formula	symmetry	system	observed	functional	calculated bandgap [eV]
monoclinic Nb6C5	C2/m	-	Nb6C5 (phase not stated): band gap 0 eV (a metal, no gap)	optB86b-vdW	0.00
Tl2O6BrCl	R3m	-	-	DFT-HSE06	5.48
orthorhombic lithium tantalum bismuth oxide (Li6TaBiO8)	#42	-2% uniaxial strain along [010]	-	DFT-HSE06	3.93
orthorhombic rubidium zinc gold telluride (RbZnAuTe2)	#67	-1.2% biaxial strain in the (010) plane	-	DFT-r2SCAN	1.72
RbAsH6	Pmmm	at 2.5 GPa	-	rVV10	0.00
AuSn2Bi	P4/mmm	-	-	TM	0.00
tetragonal V-Cr compound V3Cr2	#139	-	-	DFT-HSE06	0.00
monoclinic Li4Ba2SrCaP4	#12	+0.75% uniaxial strain along [100]	-	DFT-HSE06	1.60
monoclinic C4H3N3	#7	+4.5% uniaxial strain along [001], other dimensions held	-	HSE06+D3	5.53
tetragonal copper beryllium selenide (CuBeSe2)	#122	-1% uniaxial strain along [110]	-	DFT-HSE06	0.00
monoclinic C7H8N4S	#4	-	-	GLLB-SC	4.25
rock-salt rubidium fluoride	-	+1% uniaxial strain along [001]	unstrained RbF (Fm-3m): band gap 10.4 eV	DFT-r2SCAN	6.32
tetragonal Nb-V compound NbV3	#129	on the lattice of HfV3	-	MS1	0.00
RhNiCuPt2	P3m1	at 3 GPa	-	DFT-r2SCAN	0.00
monoclinic Pb3S2Br2	#12	-	-	DFT-HSE06	1.91
orthorhombic Ag-Au-Cu compound AgAu5Cu	#44	-	-	DFT-HSE06	0.00
germanium-III	-	+1.5% biaxial strain in the (100) plane	-	revPBE0	1.48
hexagonal Zn-Zr-Pd compound ZnZrPd2	#194	-	-	DFT-HSE06	0.00
NpMn2Si2	P4/mmm	-	-	DFT-r2SCAN	0.00
monoclinic Cd4GeSiO8	#10	+2.4% biaxial strain in the (010) plane	-	evGW0@r2SCAN	1.76
trigonal Ni-Rh-Pt compound Ni3RhPt2	#156	-	-	rMS-RPBEl	0.00
cotunnite-type lead dibromide	#62	-	optical gap 3.97 eV (8 K, polarized reflectance)	GW (G0W0 from r2SCAN)	4.25
rhombohedral Au3NbS3Se	#160	-	-	DFT-HSE06	1.32
La2Zr2O7	Fd-3m	-	-	HISS	6.47
ZrGa	Cmcm	-	-	TM	0.00
MgAuF5	P-1	-	-	r2SCANh	3.73
rhombohedral Dy-Pd-Cu-Au compound DyPdCu3Au	#160	-	-	GAM	0.00
hcp argon	-	-	Ar (solid): band gap 14.2 eV (between occupied and unoccupied single-particle bands)	SCAN	9.45
orthorhombic indium tantalum vanadium oxide (In6TaVO8)	#25	-1.6% biaxial strain in the (001) plane	-	DFT-r2SCAN	1.29
orthorhombic Ga6PSb5	#47	-	-	DFT-HSE06	0.00
orthorhombic scandium lead niobium oxide (ScPb2NbO6)	#38	-	ScPb2NbO6 (alloy, Pm-3m): band gap 3.2 eV (optical absorption edge)	DFT-PBEsol	2.66
orthorhombic Ta-W-Mo compound Ta6WMo5	#71	-	-	HSEsol	0.00